beta-vanadia (P2$_1$/m) by r2SCAN+rVV10 => bulk modulus 66 GPa; vs measured: V2O5 (Pmmn): bulk modulus = 50 GPa
B$_3$ON$_2$F (Pnma) by r2SCAN+rVV10 => bulk modulus 52 GPa
GaMnO$_3$ (C2/m) by r²SCAN => bulk modulus 132 GPa
Mn5Si3-type pentatitanium trisilicide by GGA-PBEsol => bulk modulus 150 GPa; vs measured: bulk modulus = 140 GPa (single crystal, Hill average of elastic constants measured by resonance)